Computed values

Formula  Symmetry  Case  Theory  Remark  Result  observed
Mn2Ni3Ag  P4/mmm  -  PET-OMat-S (machine-learned potential)  -  elastic modulus C$_{44}$ 92.95 GPa; polycrystalline Poisson's ratio ν (Hill average) 0.368  -
Sc3Ru2Zn  P4/mmm  -  r²SCAN+D3(BJ)  -  formation energy per atom -0.61 eV per atom  -
Li$_{2}$SiTe$_{4}$Zn  I$\bar{4}$2m, #121  -  BLYP+D3(BJ)-ATM  -  Debye temperature derived from elastic moduli 191.8 K  -
CuO$_{2}$P  I$\bar{4}$2d, #122  -  HISS  doubtful: it relaxed to a cell whose proportions differ from the given one's by over 8%  calculated energy band gap 0.00 eV  -
AlRuTi  I4mm, #107  [110]–[001] shear strain: +4.5%  LAK  -  net spin moment 0.33 Bohr magnetons per atom  -
LiAg2Cu2  Cmcm  -  DFT-PBEsol  -  N(E) within ~0.4 eV of E$_{F}$ 0.268 states/eV per atom; Voigt–Reuss–Hill shear modulus 36.82 GPa; E$_{VRH}$ 98.54 GPa; highest Γ-point phonon frequency of the simulation cell 362.6 cm-1; polycrystalline Poisson's ratio ν (Hill average) 0.338; longitudinal acoustic velocity (polycrystalline average) 4.239 km/s  -
half-Heusler GeIrNb  -  uniaxially strained by +3% along [111]  DFT-PBEsol  -  volume 17.8 Å3/atom  unstrained GeIrNb (Pnma): volume = 15.52 Å³/atom (diffraction)
ZrSe2I2  C2/m  -  vdW-DF2  -  hole conductivity effective mass (directional harmonic mean) 1.771 mₑ  -